Hg2Zn2SeTe3 (space group P-4m2) was studied in MACE-MPA-0 (machine-learned potential), where its mean atomic volume equals 31.6 Å^3/atom. Hf2Nb2B3 (space group C2/m) was studied in PBEsol, where its mean atomic volume equals 14.4 Å^3/atom. V3GeN (space group Cmcm) (+3.6% biaxial strain in the (001) plane) was studied in r2SCAN, where its mean atomic volume equals 12.2 Å^3/atom. Within PBEsol, nickelphosphide (Ni3P) (under uniaxial strain of -2.4% in the [001] direction) is found to have a mean atomic volume of 10.5 Å^3/atom. In experiments on unstrained Ni3P (I-4), the volume is 10.98 Å³/atom (diffraction). Within PBEsol, Ta5Mn4Fe (space group P4/mmm) (at 16 GPa) is found to have a mean atomic volume of 13.1 Å^3/atom. Within rev-vdW-DF2, AuNCO (space group R-3) is found to have a mean atomic volume of 18.2 Å^3/atom. CaCrCoC2 (space group I-4m2) (parallel (FM) spin order) was studied in rVV10, where its mean atomic volume equals 12.5 Å^3/atom. Within MACE-MPA-0 (machine-learned potential), Ti3Al2Cu (space group P-3m1) is found to have a mean atomic volume of 15.6 Å^3/atom.